Simulation summary

When ZrI5 (Cmcm) is calculated with PBE+D3(BJ) (remark: without LO-TO splitting), the highest Γ-point phonon frequency is 200 cm^-1.
When Ag2S (Cmcm) (-1% biaxial strain in the (001) plane) is calculated with PBEsol, the lowest zone-centre optic mode frequency (negative when imaginary) is 28.69 cm^-1.
When Ca2NF (P-3m1) is calculated with PBEsol, the calculated lowest direct bandgap is 1.669 eV.
We ran rev-vdW-DF2 on ScInAl2N4 (Cmmm) (remark: doubtful: it includes the strain energy of another functional's geometry) and found that its configurational energy (P2/m ordering taken as zero) is 121.8 meV/atom.
When 1T-PtSe2 (P-3m1) is calculated with PW91 (remark: doubtful), the average electron speed at the Fermi level is 4.720 10⁵ m/s.
We ran PET-MAD-S 1.6 (machine-learned potential) on hexagonal MoP and found that its atomic volume is 14.4 Å^3/atom. Measurements on it find a volume of 14.35 Å³/atom (diffraction).
When MgNiH2 (P4/mmm) (+3% biaxial strain in the (001) plane, other dimensions held) is calculated with PBE (remark: doubtful), the strain energy per atom is 13.20 meV/atom.
When cubic GeTe (Fm-3m) is calculated with r2SCAN, the B0 is 53 GPa. In the lab, GeTe (R3m) shows a bulk modulus of 49.9 GPa.